Computed values

PET-OMat-S (machine-learned potential) gives InSc5Al2N8 (I-4m2) an elastic stiffness c44 of 70.25 GPa, a Poisson's ratio ν_H in the Hill approximation of 0.334, an isotropic aggregate V_P of 7.534 km s⁻¹, a polycrystalline shear wave velocity of 3.763 km s⁻¹ and a θ_D^el of 524.7 K.

PBE gives Y4As2Se3 (No. 187) an elastic stiffness c44 of 13.94 GPa, a Poisson's ratio ν_H in the Hill approximation of 0.331, an isotropic aggregate V_P of 4.160 km s⁻¹, a polycrystalline shear wave velocity of 2.093 km s⁻¹ and a θ_D^el of 230.2 K.

SevenNet-l3i5+D3(BJ) (machine-learned potential) predicts that GaNO4 (No. 82) (cell parameters taken from AlNO4) has an elastic stiffness c44 of 26.15 GPa.

PET-OMat-S (machine-learned potential) gives W3Fe (No. 166) an elastic stiffness c44 of 110.8 GPa, a Poisson's ratio ν_H in the Hill approximation of 0.320, an isotropic aggregate V_P of 5.107 km s⁻¹, a polycrystalline shear wave velocity of 2.627 km s⁻¹ and a θ_D^el of 353.7 K.

LDA predicts that Co (No. 225) has an elastic stiffness c44 of 183.5 GPa and a highest spin magnetic moment among all atomic sites of 1.483 μ_B. In the lab, Co (Fm-3m) shows a C44 of 92 GPa (298 K). In the lab, Co (cubic close-packed (fcc), nanocrystalline, Fm-3m) shows an ordered moment of 1.8 μB (film, 21.6 nm, for Co, 300 K, SQUID magnetometry).

SevenNet-l3i5 (machine-learned potential) predicts that Al2PBi (No. 166) has an elastic stiffness c44 of 24.07 GPa, a Poisson's ratio ν_H in the Hill approximation of 0.336, an isotropic aggregate V_P of 4.183 km s⁻¹, a polycrystalline shear wave velocity of 2.081 km s⁻¹ and a θ_D^el of 250.4 K.

PET-OMat-S (machine-learned potential) predicts that β-Si3N4 has an elastic stiffness c44 of 95.12 GPa, a Poisson's ratio ν_H in the Hill approximation of 0.282, a hardness (Vickers, empirical estimate) of 17.79 GPa, an isotropic aggregate V_P of 11.13 km s⁻¹, a polycrystalline shear wave velocity of 6.130 km s⁻¹ and a θ_D^el of 925.4 K. When it is measured, the C44 is 124 GPa (β), the Poisson's ratio is 0.27 (ceramic, 298 K, hot-pressed with Y2O3 sintering aid), the Vickers hardness is 16 GPa (β) and the longitudinal speed of sound is 10600 m/s, or 10.6 km/s (β, ceramic, sintered, acicular grains in fine-grained matrix). When Si3N4 (phase not stated) is measured, the transverse speed of sound is 6.3 km/s and the Debye temperature is 1248 K.

MACE-MPA-0 (machine-learned potential) gives KGdCo2O6 (No. 123) an elastic stiffness c44 of 86.01 GPa, a Poisson's ratio ν_H in the Hill approximation of 0.305, an isotropic aggregate V_P of 6.136 km s⁻¹, a polycrystalline shear wave velocity of 3.250 km s⁻¹ and a θ_D^el of 484.8 K.

MACE-MPA-0 (machine-learned potential) gives VB2 (No. 194) an elastic stiffness c44 of 197.6 GPa, a Poisson's ratio ν_H in the Hill approximation of 0.241, an isotropic aggregate V_P of 10.94 km s⁻¹, a polycrystalline shear wave velocity of 6.386 km s⁻¹ and a θ_D^el of 1038 K. Experiment gives VB2 (P6/mmm) a Debye temperature of 693 K (calorimetric, low temperature, acoustic modes only convention, low-temperature heat capacity).

PBEsol predicts that zinc-blende FeN (F-43m) has an elastic stiffness c44 of 109.1 GPa, an orientationally averaged unscreened plasma frequency of 5.508 eV, a direction-averaged ρλ of 7.033 10⁻¹⁶ Ω m², a Poisson's ratio ν_H in the Hill approximation of 0.382, an isotropic aggregate V_P of 8.005 km s⁻¹ and a polycrystalline shear wave velocity of 3.500 km s⁻¹.

GFN1-xTB (tight binding) gives SnSi5 (No. 156) an elastic stiffness c44 of 30.40 GPa, a Poisson's ratio ν_H in the Hill approximation of 0.298, a hardness (Vickers, empirical estimate) of 5.378 GPa, an isotropic aggregate V_P of 6.354 km s⁻¹, a polycrystalline shear wave velocity of 3.409 km s⁻¹ and a θ_D^el of 396.2 K.

MACE-MPA-0 (machine-learned potential) predicts that WHfS4 (No. 82) has an elastic stiffness c44 of 7.86 GPa, a Poisson's ratio ν_H in the Hill approximation of 0.325, an isotropic aggregate V_P of 2.403 km s⁻¹, a polycrystalline shear wave velocity of 1.223 km s⁻¹ and a θ_D^el of 137.7 K.

PET-OMat-S (machine-learned potential) gives YGaN2 (No. 156) an elastic stiffness c44 of 27.42 GPa, a Poisson's ratio ν_H in the Hill approximation of 0.375, an isotropic aggregate V_P of 5.674 km s⁻¹, a polycrystalline shear wave velocity of 2.536 km s⁻¹ and a θ_D^el of 344.1 K.

SevenNet-0 (machine-learned potential) gives TiCrC (No. 156) an elastic stiffness c44 of 65.93 GPa, a Poisson's ratio ν_H in the Hill approximation of 0.234, an isotropic aggregate V_P of 6.606 km s⁻¹, a polycrystalline shear wave velocity of 3.895 km s⁻¹ and a θ_D^el of 569.0 K.

PBE gives beta′-AgZn an elastic stiffness c44 of 54.69 GPa and a Poisson's ratio ν_H in the Hill approximation of 0.388. In the lab, it shows a C44 of 54.8 GPa (ultrasonic pulse-echo data of Matsuo 1980).

PBEsol predicts that face-centered cubic Ir has an elastic stiffness c44 of 285.1 GPa. Experimentally, it has a C44 of 256 GPa (fcc, 298 K).